DFT results

| formula | space group | case | functional | remark | result | measured |
|---|---|---|---|---|---|---|
| cubic AlP (110) surface | - | 13.6 Å thin film | HSE06@PBE | - | computed direct band gap 2.186 eV | bulk AlP (zincblende, F-43m): smallest direct gap = 3.62 eV (298 K) |
| Pb2SnSe3 (lead tin selenide) | Immm | (100)-oriented surface, 8.5 Å thin film | PET-MAD-S 1.6 (machine-learned potential) | - | surface energy per unit area 0.24 J m-2 | - |
| HgCdS2 | P63mc | (10-10) surface, 10.8 Å film | PBEsol | - | E_vac − E_CBM 4.96 eV | - |
| 2H-SiC | P63mc | neutral Si vacancy, 48-atom cell | PBEsol | - | total spin magnetic moment of the cell 2 Bohr magnetons; largest on-site spin moment 0.247 Bohr magnetons | - |
| hexagonal TaSi2 (0001) surface | - | 4.4 Å thin film | PBEsol | - | work function Φ 4.43 eV | TaSi2 (P6222): work function = 4.71 eV (298 K) |
| GeSi4C | P3m1 | neutral Si vacancy (site 3 of 4), 24-atom cell | GFN1-xTB (tight binding) | - | DOS near EF (about ±0.4 eV) 0.371 states/eV per atom | - |
| Ag4SSe | Amm2 | Bi substituting for S, 1 in 4 | PBE+D3(BJ) | - | computed highest occupied to lowest unoccupied eigenvalue gap 0.000 eV | - |
| In4GaTe5 | R-3m | - | SevenNet-0 (machine-learned potential) | - | modulus of rigidity (Hill average) 13.32 GPa; E_VRH 35.15 GPa; elastic modulus C11 48.08 GPa; elastic modulus C12 22.22 GPa; elastic modulus C13 27.14 GPa; elastic modulus C33 43.38 GPa | - |
| intermetallic MoRu3 | P63/mmc | neutral missing Ru atom, molybdenum-rich, 24 atoms/cell | r²SCAN+D3(BJ)-ATM | doubtful: it includes the strain energy of another functional's geometry | formation enthalpy 2.78 eV | - |
| spinel MgRh2O4 | - | neutral missing O atom, 28-atom supercell, referenced to the pure elements | MACE-MPA-0 (machine-learned potential) | - | formation enthalpy 3.75 eV | - |
| TiCoSi (titanium cobalt silicide) | P-62m | (10-10)-oriented surface, 10.4 Å thin film | r²SCAN | - | DOS near EF (about ±0.2 eV) 0.961 states/eV per atom | - |
| Ti3MoN2 | Imm2 | (100) surface, 8.3 Å film | r²SCAN | - | avg. NN distance rNN 2.022 Å; film thickness (nucleus to nucleus) 6.654 Å; minimum interatomic distance 1.982 Å | - |
| SnS (tin sulfide) | Pnma | (010)-oriented surface, 8.0 Å thin film | CHGNet 0.3.0 (machine-learned potential) | - | surface energy per unit area 0.12 J m-2 | - |
| hexagonal InGaO3 (10-10) surface | - | 11.4 Å thin film | LDA | - | avg. NN distance rNN 1.952 Å; film thickness (nucleus to nucleus) 10.62 Å; minimum interatomic distance 1.812 Å | - |
| MgCd3O4 | Amm2 | (010) surface, 8.6 Å film | LDA | - | E_vac − E_CBM 4.96 eV | - |
| intermetallic PdIn2 (010) surface | I4/mmm | 7.3 Å thin film | PBEsol | - | surface energy per unit area 0.82 J m-2 | - |
| ordered Zr0.25Ti0.75Si | Pm | - | PBEsol | - | unit-cell parameter a 5.055 Å; lattice parameter b 3.660 Å; lattice constant c 6.595 Å | - |
| ordered Sc0.75In0.25N (100) surface | I4/mmm | 6.8 Å thin film | r²SCAN | - | surface energy per unit area 1.23 J m-2 | - |
| AlTaO4 (aluminum tantalum oxide) | Pbcn | W-for-Ta substitution, 1-in-8 replacement | LDA | - | total spin magnetic moment of the cell 1 Bohr magnetons; largest on-site spin moment 0.648 Bohr magnetons | - |
| intermetallic MnPdNiAl (110) surface | P4mm | 4.2 Å thin film | PET-OMat-S (machine-learned potential) | - | surface energy per unit area 1.46 J m-2 | - |
| TiIrO4 (titanium iridium oxide) | - | (100) film, ~10 Å slab cut parallel to {110} of the tetragonal parent structure, with Se occupying the outermost O sites | PBE | - | work function Φ 5.77 eV | - |
| CdO (cadmium oxide) | - | (001) film, ≈12 Å thick, Cd → Cu substitution at the outermost Cd sites | HSE06 | doubtful: this k-mesh is coarse for a metal | work function Φ 6.73 eV | - |
| Bi2Sb2STe5 | P1 | neutral Sb on the Te site (site 1 of 5), 30-atom supercell, referenced to the pure elements | PBE | doubtful: it includes the strain energy of another functional's geometry | formation enthalpy 0.46 eV | - |
| BP | P63/mmc | sheet, 2-layer slab | r²SCAN+rVV10 | - | ionization potential 5.35 eV | - |
| ordered Ge1.5Si1.5N4 | R-3m | In-for-Ge substitution (6-fold site), 1-in-6 replacement | PBEsol | - | unit-cell parameter a 5.676 Å; lattice constant c 14.11 Å; average distance from the dopant site to its 6 nearest neighbors 2.124 Å; relative variation of the volume per atom 3.209 % | - |
| Pt4Se3STe4 | - | sheet | GLLB-SC | - | computed electronic band gap 1.30 eV | - |
| ordered Al0.75Ga0.25Sb | P-43m | - | PBE | - | maximum zone-centre vibrational frequency of the computational cell 319.2 cm^-1; enthalpy of mixing ΔH_mix from the F-43m end members AlSb and GaSb 2.577 meV/atom | - |
| α-SnO | P4/nmm | sheet, 3-layer slab | LDA | - | ionization potential 4.55 eV | SnO (P4/nmm): ionisation energy = 4.65 eV (film, p-type, measured in air, photoelectron spectroscopy in air) |
| In2Ga4P3As3 | P1 | - | PBE | - | computed electronic band gap 0.69 eV | - |
| MnP-type PtGe | Pnma | (001) surface, 15.2 Å film | optB86b-vdW | - | work function Φ 4.77 eV | - |
| LaPt2GeSi | P4/nmm | - | PBEsol | doubtful: it includes the strain energy of another functional's geometry | E_form -1.06 eV atom⁻¹ | - |
| c-BAs | - | - | PET-OMAD-S+D3(BJ) (machine-learned potential) | - | volume 13.3 Å3/atom | volume = 13.63 Å³/atom (diffraction) |